When Mg0.5Zn0.5O (alloy) is measured, the band gap is 4.5 eV (film). At the GW (G0W0 from PBEsol) level, ordered Mg0.5Zn0.5O [#166] (-3% uniaxial strain along [0001]) shows a theoretical E_gap of 4.7 eV.

As measured, unstrained BaTiO3 (tetragonal, P4mm) has a band gap of 3.2 eV (approximate). At the GW (G0W0 from PBE) level, rhombohedral BaTiO3 [R3m] (-3.6% uniaxial strain along [1-100]) shows a theoretical E_gap of 4.1 eV.

At the r2SCAN level, Sr2AlNbO6 [P4/mmm] shows a theoretical E_gap of 0.8 eV.

At the HSE06 level, In3ScN4 [P-43m] shows a theoretical E_gap of 1.9 eV.

In the lab, LiCl (Fm-3m) shows a band gap of 9.4 eV. According to LDA, rock-salt LiCl [Fm-3m] has a theoretical E_gap of 6.5 eV.

According to PBEsol, Cr2As [#129] (-2% biaxial strain in the (001) plane) (remark: doubtful) has a theoretical E_gap of 0.0 eV.

At the HSE06@PBE level, Pb3Se2Te [#12] shows a theoretical E_gap of 0.5 eV.

According to WC, NaGaO2 [R-3m] has a theoretical E_gap of 3.2 eV.

At the LDA level, GeBi2S2Te2 [I-4m2] (at 8 GPa) shows a theoretical E_gap of 0.0 eV.

According to HSE06, Cd3S2Se [#156] (at 3 GPa) has a theoretical E_gap of 1.5 eV.

According to HSE06@PBE, ordered Ga0.2Al0.8N [#44] has a theoretical E_gap of 4.4 eV.

At the PBE level, Hf3Ti3NiAl2 [#38] shows a theoretical E_gap of 0.0 eV.

Experimentally, unstrained CdS (wurtzite, P63mc) has a band gap of 2.5 eV (bulk). At the HSE06 level, CdS [F-43m] (on the lattice of CdSe) shows a theoretical E_gap of 1.4 eV.

Measurements on K2PdC2 (P-3m1) find an optical gap of 2.55 eV (at the absorption edge's inflection point, at an unstated temperature, by diffuse reflectance, on a powder). According to PBEsol+SOC, K2PdC2 [#164] has a theoretical E_gap of 1.3 eV.

According to B3LYP, ordered Sn0.5Ge0.5Se0.75Te0.25 [#123] has a theoretical E_gap of 0.0 eV.

According to LDA, ordered Ta0.5Nb0.5Ga3 [#123] (+1.5% biaxial strain in the (001) plane) has a theoretical E_gap of 0.0 eV.